crystal; symmetry; lab value; functional; volume [Å³/atom]
6H-CdI2; P3m1; CdI2 (R-3m): volume = 35.47 Å³/atom (diffraction); r2SCAN+rVV10; 36
monoclinic AgAsSe; P21; -; DFT-r2SCAN; 24
orthorhombic BaAl2S4; Cccm; -; r2SCAN+rVV10; 25
tetragonal LuBi2O4Br; P4/mmm; volume = 16.82 Å³/atom (diffraction); DFT-r2SCAN; 17
monoclinic Na2CuP2O7; C2/c; volume = 12.77 Å³/atom (diffraction); DFT-r2SCAN; 13
orthorhombic Zr3S; Cmcm; -; DFT-r2SCAN; 20
cubic Fr2PdCl6; Fm-3m; -; r2SCAN+rVV10; 30
orthorhombic GaCl2; Pnna; volume = 27.92 Å³/atom (diffraction); r2SCAN+rVV10; 26